Within MACE-MPA-0 (machine-learned potential), LaAuAl3 (I4mm, No. 107) (P = 1.5 GPa) is found to have a volume of 20.6 Å³ per atom.

ordered AlP0.75As0.25 (I-42m, No. 121) ((001) biaxial strain, ε = -0.5%) was studied in MACE-MPA-0 (machine-learned potential), where its volume equals 21.2 Å³ per atom.

Within PBEsol, o-Ni4B3 ((010) biaxial strain, ε = +1.6%) is found to have a volume of 8.3 Å³ per atom. Measurements on unstrained Ni4B3 (Pnma) find a volume of 8.36 Å³/atom (diffraction).

Within MACE-MPA-0 (machine-learned potential), Co2Pd (I4/mmm, No. 139) is found to have a volume of 12.6 Å³ per atom.